When unstrained HFeO2 (Cmc21) is measured, the volume is 9.32 Å³/atom (diffraction). When orthorhombic HFeO₂ in Pmn2₁, #31 (+1.6% biaxial strain in the (001) plane) is calculated with SevenNet-l3i5 (machine-learned potential), the cell volume per atom is 8.8 A^3/atom.
When trigonal ordered W₀.₅Mo₀.₅N in P3̄m1, #164 (at 16 GPa) is calculated with r2SCAN meta-GGA, the cell volume per atom is 9.7 A^3/atom.
When monoclinic Ta₃Ti₂C₅ in C2/m, #12 is calculated with r2SCAN meta-GGA, the cell volume per atom is 10.8 A^3/atom.
As measured, AgCuSe (Pmmn) has a volume of 17.57 Å³/atom (diffraction). When AgCuSe in Cmcm is calculated with DFT (PBEsol), the cell volume per atom is 19.2 A^3/atom.